DFT results

Task: estimate the GGA-PBEsol result for a neutral He_i center in Ca4PAsBr2 [P2/m] (pure-element reservoirs, 32-atom supercell).
Answer: formation energy 0.65 eV

Q: What does r2SCAN+SOC give for a (100)-oriented HfGe2 surface [Cmcm] (9.5 Å thin film) (remark: doubtful: the cell's symmetry or starting geometry may have kept it from a lower structure)?
A: The vacuum work function is 4.57 eV.

Q: What does GGA-PBEsol give for Ba3FeSb2O6 [P-3m1] (remark: not the ground state)?
A: The bulk modulus B is 84 GPa.

Task: estimate the HSE06 result for a (100)-oriented CaAgAsO4 surface [I-4] (11.1 Å thin film).
Answer: VBM depth below vacuum 6.85 eV

Task: estimate the DD-r2SCANH result for Sr substituting for K (8-fold site) in K2P3 [Fddd] (1 in 16) (remark: doubtful).
Answer: calculated widest gap in the density of states around EF 0.923 eV, calculated energy separation between the highest filled and lowest empty states 0.923 eV and net μ_spin per cell 1 μ_B

Q: What does HSE06 give for a (100)-oriented ZrNi5B2 surface [Immm] (8.4 Å thin film) (remark: doubtful: it includes the strain energy of another functional's geometry)?
A: The surface energy σ is 2.45 J/m².

Q: What does r²SCAN give for Sn substituting for In (site 3 of 3) in Sc3In3Ga2N8 [Pm] (1 in 6)?
A: The energy of substitution is 1.09 eV.

Q: What does PET-MAD-S 1.6 (machine-learned potential) give for the (11-20) surface of Ge4C [R-3m] (7.4 Å film)?
A: The surface energy σ is 0.88 J/m².

In experiments on ZrSiO4 (I41/amd), a = 6.604, c = 5.978 Å (powder XRD).
Q: What does r²SCAN give for ZrSiO4 [I41/amd]?
A: The a is 6.623 angstrom and the lattice parameter c is 5.996 angstrom.

Q: What does OFR2 give for a (001)-oriented RhPt surface [P4/nmm] (7.7 Å thin film)?
A: The vacuum work function is 5.45 eV.

Q: What does r²SCAN give for a neutral Cu_i center in FrRuF6 [R-3m] (pure-element reservoirs, 24-atom supercell)?
A: The formation energy is 0.46 eV.

Task: estimate the optB88-vdW result for a neutral Vac_N center (next to 1 Ge) in Sn3GeSi2N8 [R3m] (pure-element reservoirs, 28-atom supercell) (remark: doubtful: it includes the strain energy of another functional's geometry).
Answer: formation energy 1.60 eV

Task: estimate the r2SCAN+SOC result for SrAuCuSi2 [I-4m2].
Answer: density of states N(E) averaged over approximately EF ± 0.2 eV 0.300 states/eV per atom

Task: estimate the LDA result for a neutral Ca_i center in K2CaSn2S4 [C2/m] (pure-element reservoirs, 27-atom supercell) (remark: doubtful: it includes the strain energy of another functional's geometry).
Answer: formation energy -1.68 eV

Task: estimate the r2SCAN+D3(BJ)-ATM result for a neutral Vac_Cd center (site 1 of 7) in Cd7S2Te5 [R3m] (pure-element reservoirs, 42-atom supercell) (remark: doubtful: it includes the strain energy of another functional's geometry).
Answer: formation energy 3.08 eV

Q: What does r2SCAN+D3(BJ) give for Sb substituting for Sn in TiSn2S6 [P-31m] (25% Sb)?
A: The a is 6.252 angstrom, the lattice parameter c is 5.846 angstrom, the average nearest-neighbor distance at the 6-coordinate dopant site is 2.562 angstrom and the lattice volume change on a per-atom basis is 0.039 %.

Task: estimate the MACE-MPA-0 (machine-learned potential) result for Ni5Al3 [Pbam].
Answer: cell volume per atom 11.7 A^3/atom

Task: estimate the r²SCAN result for a (110)-oriented Sc2Pd2Ge3 surface [Cmcm] (7.8 Å thin film).
Answer: vacuum work function 3.55 eV

Q: What does PET-OMat-S (machine-learned potential) give for Ta8NbV5 [Pm]?
A: The E_form is 0.04 eV per atom.

Task: estimate the SevenNet-0 (machine-learned potential) result for Sc4CuAg3O8 [Imm2].
Answer: shear modulus (VRH average) 36.33 GPa, modulus of elasticity (Hill average) 99.44 GPa, highest Gamma-point phonon wavenumber of the calculated cell 658.3 cm-1, enthalpy of mixing ΔH_mix from the P63/mmc end members ScCuO2 and ScAgO2 7.302 meV per atom, ν (Hill average) 0.368 and polycrystalline longitudinal elastic wave velocity vl 5.806 km s⁻¹

Q: What does MACE-MPA-0 (machine-learned potential) give for a neutral Vac_Te center (site 3 of 5) in a sheet of Bi2Sb2STe5 (pure-element reservoirs, 20-atom supercell)?
A: The formation energy is 1.00 eV.

Task: estimate the AM05 result for the (10-10) surface of V2ZnN [P63/mmc] (9.9 Å film) (remark: doubtful: it includes the strain energy of another functional's geometry).
Answer: surface energy σ 2.92 J/m²

Q: What does GGA-PBEsol give for a Co_Pt center (next to 1 Mn and 11 Pt) in MnPt8 [I4/mmm] (1 out of 24)?
A: The density of states N(E) averaged over approximately EF ± 0.4 eV is 1.155 states/eV per atom, the degree of spin polarisation around EF is 15.65 % and the highest spin magnetic moment among all atomic sites is 3.552 μ_B.

Q: What does optB88-vdW give for CsCl-type FeSi (remark: doubtful: the average over energy may be far from the value at the Fermi level itself, and can even change the other way)?
A: The density of states N(E) averaged over approximately EF ± 0.4 eV is 0.476 states/eV per atom.

Q: What does MS-PBEl give for the (100) surface of Cd2SSe [Pmmn] (9.7 Å film)?
A: The density of states N(E) averaged over approximately EF ± 0.2 eV is 0.150 states/eV per atom.

Task: estimate the HSE06 result for a (11-20)-oriented HfZrBiSb surface [P-3m1] (6.2 Å thin film).
Answer: calculated E_gap 0.00 eV

Q: What does HSE06 give for a Se_O center in Zr3O [P6_322] (1 out of 6)?
A: The density of states N(E) averaged over approximately EF ± 0.4 eV is 0.462 states/eV per atom.

Task: estimate the r²SCAN result for a Ti_In center in wolframite-type InVO4 (1 out of 4).
Answer: energy of substitution -4.05 eV

As measured, SrMo6Se8 (R-3) has a = 9.51, c = 12.07 Å (rhombohedral, hexagonal axes).
Q: What does r²SCAN give for SrMo6Se8 [R-3]?
A: The a is 9.655 angstrom and the lattice parameter c is 12.14 angstrom.

Task: estimate the rVV10+SOC result for a sheet of UNI [P4/nmm] (1 layer) (remark: doubtful).
Answer: vacuum work function 4.40 eV

Task: estimate the HSE06 result for a S_P center (3-fold site) in Y2Ni12P7 [P-6] (1 out of 14) (remark: doubtful: it includes the strain energy of another functional's geometry).
Answer: energy of substitution 0.61 eV

Task: estimate the GGA-PBEsol result for BaAg2Ge2 [Fmmm].
Answer: bulk modulus B 69 GPa